Computed values

rhombohedral Al6C3N2 in R-3m, no. 166 by r2SCAN => V/N 11.2 Å3/atom; vs experiment: volume 11.08 Å³/atom (diffraction)
tetragonal Rh2CoBi intermetallic in I4/mmm, no. 139, spins up-up-down by PBEsol => D(E) averaged from about 0.4 eV below to about 0.4 eV above EF 1.014 states/eV per atom, spin polarization ratio near the Fermi energy -12.70 %, maximum atom-resolved spin moment 1.640 Bohr magnetons, E − E(parallel-spin start) 66.83 meV per Co atom
orthorhombic FeCo3Pd3 intermetallic in Imm2, no. 44 by MACE-MPA-0 (machine-learned potential) => lowest optical phonon frequency at Γ (imaginary shown as negative) 63.56 cm^-1
rhombohedral ScSiS3 in R-3, no. 148, on the lattice of ScSiSe3 by HSE06+D3 => mean nearest-neighbour distance 2.267 Å, mean distance between the S site and its first-shell neighbors 2.165 Å
Sr2NiO4 in I4/mmm, no spin by r2SCAN => D(E) averaged from about 0.4 eV below to about 0.4 eV above EF 0.959 states/eV per atom
hexagonal LiYbGa intermetallic in P-6m2, no. 187 by MACE-MPA-0 (machine-learned potential) => formation energy from the elements -0.31 eV per atom
tetragonal GdAgOSe in P4/nmm, no. 129 by r2SCAN => mh* (harmonic average over directions) 0.496 m_e, GH 38.49 GPa, isotropic Young's modulus in the Voigt–Reuss–Hill (VRH) scheme 99.76 GPa, C11 158.5 GPa, C12 62.14 GPa, C13 51.16 GPa
GeCu2O4 in C2/c, -1% biaxial strain in the (110) plane by HSE06 => calculated band-gap energy 3.17 eV
tetragonal CdTeMoO6 in P-42_1m, no. 113, +1% uniaxial strain along [110] by HSE06 => calculated minimum direct energy gap 4.412 eV; vs experiment: unstrained CdTeMoO6 (tetragonal, P-421m): band gap 3.59 eV
rhombohedral Mo2SSeTe2 in R3m, no. 160 by r2SCAN => mh* (harmonic average over directions) 1.063 m_e
monoclinic SnSi3Te8 in C2, no. 5 by HSE06 => ⟨dNN⟩ (Te site, 2-fold coordination) 2.580 Å
tetragonal ScRu2Co intermetallic in P4/mmm, no. 123 by vdW-DF2 => magnetization M 0.26 μ_B/atom
orthorhombic LaTaN2O in Fmmm, no. 69 by PBEsol => mh* (harmonic average over directions) 0.296 m_e
monoclinic TiTaSnS6 (titanium tantalum tin sulfide) in Cm, no. 8 by HSE06 (remark: doubtful: it includes the strain energy of another functional's geometry) => formation energy from the elements -0.97 eV per atom
MgZn7Se8 in I-42m by PET-OMat-S+D3(BJ) (machine-learned potential) => lowest optical phonon frequency at Γ (imaginary shown as negative) 55.19 cm^-1
hexagonal CeFe2Zn3 intermetallic in P6/mmm, no. 191 by PBEsol (remark: doubtful) => D(E) averaged from about 0.4 eV below to about 0.4 eV above EF 1.549 states/eV per atom, maximum atom-resolved spin moment 2.064 Bohr magnetons